Pt3Ni3GeSi2 (I-4m2) by PET-OMat-S (machine-learned potential) → Voigt–Reuss–Hill shear modulus 48.97 GPa, Hill-averaged Young's modulus 134.3 GPa, single-crystal elastic constant C11 224.0 GPa, single-crystal elastic constant C12 159.3 GPa, single-crystal elastic constant C13 148.7 GPa, single-crystal elastic constant C33 203.5 GPa
IrNi3 (R-3m) by GGA-PBE → ρ_calc 12.58 g/cm^3, average distance from each atom to its closest neighbor 2.520 Å, lattice parameter a 2.615 Å, length of lattice vector c 24.64 Å, ⟨d_NN⟩ (Ni site, 12-fold coordination) 2.572 Å
S4SnZr, sheet by LDA → CBM depth below vacuum 6.58 eV
ordered In0.5Al1.5O3 (Cm), -1.6% (001) biaxial strain by SevenNet-l3i5 (machine-learned potential) → E_strained − E_unstrained 2.297 meV per atom, avg. in-plane stress (+ = tension) -2.330 GPa
Mo3Nb3Ti2 (Pmm2), +2.4% (010) biaxial strain by r²SCAN → calculated energy band gap 0.00 eV
h-BN (P63/mmc), +2% uniaxial strain along [1-100] by r²SCAN+rVV10 → effective mass of electrons 0.54 m_e
anatase-type zirconia, +3% (001) biaxial strain by GGA-PBE → E_strained − E_unstrained 19.51 meV per atom, avg. in-plane stress (+ = tension) 7.206 GPa
KO6ScZr2 (Amm2) by SevenNet-0 (machine-learned potential) → softest optical mode frequency at q = 0 (negative if unstable) -56.57 cm-1
CoFe (Cmmm) by LDA → total magnetic moment per atom 2.23 μ_B/atom [observed: Fe0.5Co0.5 (Pm-3m): saturation moment per atom = 2.42 μB (magnetization)]
Al3As2GaPSb (Amm2), +3.6% biaxial strain parallel to (001), zero out-of-plane strain by HSE06@PBE → calculated energy band gap 1.07 eV
C1b MnPtSn by PET-OMat-S (machine-learned potential) → V/N 20.0 Å³ per atom [observed: volume = 20.48 Å³/atom (diffraction)]
SSe2TeTi2 (P3m1), at 4 gigapascals by r²SCAN+rVV10 → total DOS at the Fermi energy 0.484 states/eV per atom
AgBr2Cu (P3m1), +0.5% (0001) biaxial strain by GGA-PBE → effective mass of electrons 0.15 m_e
O6Si2Sn (C2), uniaxially strained by +0.5% along [100] by rigid-ion Morse (force field) → V/N 14.9 Å³ per atom
ordered W0.5Mo0.5N (P3m1) by GGA-PBEsol → V/N 11.6 Å³ per atom
PbSnCl4 (R-3m) by rev-vdW-DF2 → ρ_calc 4.311 g/cm^3, average distance from each atom to its closest neighbor 2.900 Å, lattice parameter a 4.332 Å, length of lattice vector c 33.26 Å, ⟨d_NN⟩ (Cl site, 3-fold coordination) 2.900 Å
BiKO6TaY (P4mm) by HSE06@PBE → calculated energy band gap 3.15 eV
ordered Sn0.2Si0.8C (R3m), -1.5% (0001) biaxial strain by GGA-PBEsol → harmonic mean of the directional hole effective masses 0.601 m_e, E_strained − E_unstrained 8.560 meV per atom, avg. in-plane stress (+ = tension) -8.130 GPa
lead zirconate (Amm2), uniaxially strained by -0.8% along [100] by r²SCAN → calculated energy band gap 3.09 eV
carbon (R-3) by RPBE → energy relative to the diamond cubic phase 818.2 meV per atom
O9Pb3Sn2Zr (P4/mmm) by LDA → harmonic mean of the directional hole effective masses 1.624 m_e
BiHS (P4/nmm) by GGA-PBE → harmonic mean of the directional hole effective masses 0.491 m_e
Al8Co4Hf (I4/mmm) by GGA-PBEsol → lattice parameter a 8.344 Å, length of lattice vector c 5.008 Å, ρ_calc 6.002 g/cm^3, average distance from each atom to its closest neighbor 2.501 Å, shortest bond length from Hf to its first coordination sphere 2.802 Å, distance from Hf to its farthest first-shell neighbor 3.205 Å
ordered ZnSe0.5Te0.5 (P3m1) by r²SCAN → effective mass of electrons 0.13 m_e